Simulation summary

With LDA, we obtain for Sc2Ge2Te5 [P-3m1] a cell volume per atom of 27 Å³/atom.
Calculations on PbSc2ZrO6 [R32] (at 4 GPa) with PBEsol yield a cell volume per atom of 12 Å³/atom.
Calculations on Nb2Se5 [I4/mmm, #139] with AM05 yield a cell volume per atom of 39 Å³/atom.
Calculations on GaTi6BSb [P-6, #174] (under uniaxial strain of -0.5% in the [0001] direction) with MACE-MPA-0 (machine-learned potential) yield a cell volume per atom of 16 Å³/atom.
Calculations on Hg2SeTe [P-4m2] (-3% uniaxial strain along [001]) with LDA yield a cell volume per atom of 31 Å³/atom.
Calculations on KMgLuN2 [P-4m2] (at 3 GPa) with PET-OMAD-S (machine-learned potential) yield a cell volume per atom of 19 Å³/atom.
With r2SCAN, we obtain for periclase (MgO) (P = 5 GPa) a cell volume per atom of 9 Å³/atom. In the lab, MgO (Fm-3m) at ambient pressure shows a volume of 9.34 Å³/atom (296 K, diffraction).
With PBE+D3(BJ), we obtain for Ga2S2Se [P-3m1] (at 2 GPa) a cell volume per atom of 22 Å³/atom.
Calculations on delta2-MoN (under uniaxial strain of -0.75% in the [1-100] direction) with PET-MAD-S 1.6 (machine-learned potential) yield a cell volume per atom of 10 Å³/atom. In the lab, unstrained MoN (P63mc) shows a volume of 10.01 Å³/atom (diffraction).
With PBEsol, we obtain for Zn7SSe6 [Imm2, #44] a cell volume per atom of 22 Å³/atom.
Calculations on ThCr2Si2-type Ni2BaAs2 (P = 6 GPa) with PBE yield a cell volume per atom of 19 Å³/atom.
Calculations on AlB3N4 [Imm2, #44] with PBE+D4 yield a cell volume per atom of 10 Å³/atom.
With CHGNet 0.3.0 (machine-learned potential), we obtain for In2MnF4 [I4/mmm] a cell volume per atom of 18 Å³/atom.
With GFN1-xTB (tight binding), we obtain for B20 CoSi (+2.4% isotropic strain within the (111) plane) a cell volume per atom of 12 Å³/atom.
Calculations on SnInAg6 [P4/mmm, #123] with PBE yield a cell volume per atom of 19 Å³/atom.
Calculations on SnZnTe2 [I4/mcm] with PET-OMAD-S (machine-learned potential) yield a cell volume per atom of 26 Å³/atom.
With CHGNet 0.3.0 (machine-learned potential), we obtain for ScYCe2O6 [P3m1, #156] (P = 8 GPa) a cell volume per atom of 13 Å³/atom.
Calculations on SiSn [Pmma] (-1.5% biaxial strain in the (001) plane) with PBE yield a cell volume per atom of 27 Å³/atom.
With PBE, we obtain for Ti2BiSbO6 [Cm, #8] a cell volume per atom of 14 Å³/atom.
With r2SCAN, we obtain for RuAsP [Pmn2_1, #31] a cell volume per atom of 16 Å³/atom.
With MACE-MPA-0 (machine-learned potential), we obtain for CuPt2LiO6 [R32, #155] a cell volume per atom of 11 Å³/atom.
With LDA, we obtain for Cd4Se3Te [P3m1, #156] (+2.4% isotropic strain within the (0001) plane) a cell volume per atom of 30 Å³/atom.
Calculations on Sn9Si3O16 [C222, #21] (-1.5% isotropic strain within the (001) plane) with PBEsol yield a cell volume per atom of 14 Å³/atom.
Calculations on TiSiO4 [P6_3mc, #186] with PBE yield a cell volume per atom of 21 Å³/atom.
With PBEsol, we obtain for cubic perovskite TiPbO3 (Pmmm initial structure) a cell volume per atom of 12 Å³/atom. Experimentally, TiPbO3 (P4mm) has a volume of 12.62 Å³/atom (298 K, diffraction).
Calculations on SnCd2Se2Te [Imm2, #44] with PET-MAD-S 1.6 (machine-learned potential) yield a cell volume per atom of 26 Å³/atom.
Calculations on VTiCN [P4/mmm] with LDA yield a cell volume per atom of 9 Å³/atom.
Calculations on B2 AlNi (+1% isotropic strain within the (001) plane) with PBE yield a cell volume per atom of 12 Å³/atom. In the lab, unstrained AlNi (Pm-3m) shows a volume of 11.96 Å³/atom (diffraction).
Calculations on lonsdaleite (C) with PBE yield a cell volume per atom of 6 Å³/atom. In experiments on it, the volume is 5.66 Å³/atom (diffraction).
With PBE, we obtain for CuAgPt2 [Fm-3m, #225] a cell volume per atom of 15 Å³/atom.
Calculations on Rh2As [Fm-3m, #225] with MACE-MPA-0 (machine-learned potential) yield a cell volume per atom of 16 Å³/atom.
Calculations on FeGe2 [Fmmm, #69] with PBEsol yield a cell volume per atom of 14 Å³/atom.